* MoSc2O6 (space group C2/c, monoclinic), no spin: r²SCAN volume 11.1 Å³ per atom
* FeZn3O4 (space group P2_1, monoclinic): r2SCAN+U volume 12.0 Å³ per atom
* β-NaFeO2-type magnesium tin nitride: r²SCAN volume 13.9 Å³ per atom
* Ba2Ge2Bi (space group C2/m, monoclinic): r²SCAN volume 33.5 Å³ per atom
* Mo3AlN5 (space group P2_1, monoclinic): r²SCAN volume 10.2 Å³ per atom
* GaCoGeO5 (space group P2/m, monoclinic): r2SCAN+U volume 10.0 Å³ per atom
* V2Ir3O10 (space group P4_2/mnm, tetragonal): r²SCAN volume 10.3 Å³ per atom
* Fe4Co4C (space group I4/mmm): r²SCAN volume 11.1 Å³ per atom
* Y2Ge (space group Pmma, orthorhombic): r²SCAN volume 26.3 Å³ per atom
* NbScO3 (space group P-1, triclinic): r²SCAN volume 11.9 Å³ per atom
* TiTl4O4 (space group C2/m, monoclinic): r²SCAN volume 21.9 Å³ per atom
* RbKAg2N2O6F2 (space group Imm2, orthorhombic): r²SCAN volume 15.7 Å³ per atom
* Nb2ZrO7 (space group P2_12_12_1, orthorhombic): r2SCAN+rVV10 volume 10.2 Å³ per atom
* CdCu3SbS5 (space group P2_1, monoclinic): r2SCAN+rVV10 volume 20.2 Å³ per atom
* Sr2GaRu2VO10 (space group P1): r²SCAN volume 13.0 Å³ per atom
* Hf3GaN5 (space group Pm, monoclinic): r²SCAN volume 12.8 Å³ per atom
* MoNSeO7 (space group P21/c): r2SCAN+rVV10 volume 14.2 Å³ per atom
* ordered ZnTe0.5S0.5 (space group Cm, monoclinic): r²SCAN volume 23.8 Å³ per atom
* Pt2K2Rb7C4I5 (space group C2/m, monoclinic): r2SCAN+rVV10 volume 37.3 Å³ per atom
* Zn4TcZr (space group F-43m, cubic): r²SCAN volume 14.6 Å³ per atom
* Cs2Ag2ZnBi2 (space group C2/m): r²SCAN volume 41.0 Å³ per atom
* Rb3K11(Se3)(PO4)4 (space group P1): r²SCAN volume 18.9 Å³ per atom
* IrFeV2 (space group Ama2, orthorhombic): r²SCAN volume 13.2 Å³ per atom
* RuCaBa2Sb3 (space group Pmmm, orthorhombic): r²SCAN volume 30.5 Å³ per atom
* SrO2 (strontium dioxide) (space group R-3, rhombohedral): r²SCAN volume 20.9 Å³ per atom [experiment: SrO2 (I4/mmm): volume 13.76 Å³/atom (diffraction)]
* HgTe (space group P42/mnm): r2SCAN+rVV10 volume 36.7 Å³ per atom [experiment: HgTe (F-43m): volume 33.50 Å³/atom (diffraction)]
* BeZnTe2 (space group Pca2_1, orthorhombic): r2SCAN+rVV10 volume 25.1 Å³ per atom
* Al5C3N (space group P63mc): r²SCAN volume 11.3 Å³ per atom [experiment: volume 11.22 Å³/atom (diffraction)]
* CuAgO2 (space group C2, monoclinic): r2SCAN+U volume 12.5 Å³ per atom [experiment: CuAgO2 (R-3m): volume 12.39 Å³/atom (diffraction)]
* Y4FeAs4O (space group I4mm): r2SCAN+rVV10 volume 21.2 Å³ per atom
* BaRaSiO4 (space group Pnma, orthorhombic): r²SCAN volume 16.5 Å³ per atom
* Br2O3 (dibromine trioxide) (space group P-1, triclinic): r2SCAN+rVV10 volume 18.7 Å³ per atom